First-principles data

rev-vdW-DF2 run on ordered Sn₀.₅Ge₀.₅Sb₂Te₄ (P2/m), -1.5% uniaxial strain along [100] finished: strain-induced change in total energy = 1.209 meV/atom, σ_uniaxial (tensile > 0) = -0.795 GPa
PET-OMat-S+D3(BJ) (machine-learned potential) run on ordered W₀.₇₅Mo₀.₂₅SeTe (Pmm2) finished: average volume per atom = 22 Å^3/atom
WC run on Nb₅CN₄ (R3̄m), at 3 GPa finished: mean density of states in a window of roughly ±0.2 eV centred on EF = 0.417 states/eV per atom
GGA-PBEsol run on SrAl₂HfO₆ (R32) finished: average volume per atom = 10 Å^3/atom
LDA run on Hf₄W₃ (Imm2) finished: mean density of states in a window of roughly ±0.2 eV centred on EF = 1.062 states/eV per atom
PBE+D3(BJ) run on TiMoSe₂S₂ (P6̄m2), -3% biaxial strain in the (0001) plane finished: strain along the (0001) plane normal = 1.629 %
SevenNet-l3i5 (machine-learned potential) run on CsRbLi₄Cl₆ (C2/m), +0.5% biaxial strain in the (001) plane finished: average volume per atom = 25 Å^3/atom
SCAN run on NaMo₂O₄ (Fd3̄m) (remark: not the ground state; doubtful: it includes the strain energy of another functional's geometry) finished: enthalpy of formation = -1.8 eV/atom
LDA run on Hf3SnSe8 (P-3m1) finished: calculated band-gap energy = 0.0 eV
MACE-MPA-0 (machine-learned potential) run on FePt (Imm2) finished: average volume per atom = 14 Å^3/atom [measured: FePt (P4/mmm): volume 13.80 Å³/atom (diffraction)]
HSE06@PBE run on A-type Lu₂O₃ (P3̄m1), -1.5% biaxial strain in the (0001) plane finished: calculated band-gap energy = 5.9 eV [measured: unstrained Lu2O3 (cubic, Ia-3): band gap 5.8 eV]
GGA-PBEsol run on L12 FeNi3 (Pm-3m) finished: magnetic moment = 1.2 μB per atom [measured: saturation moment per atom 1.22 μB (single crystal, 300 K, atomically ordered, volume magnetization)]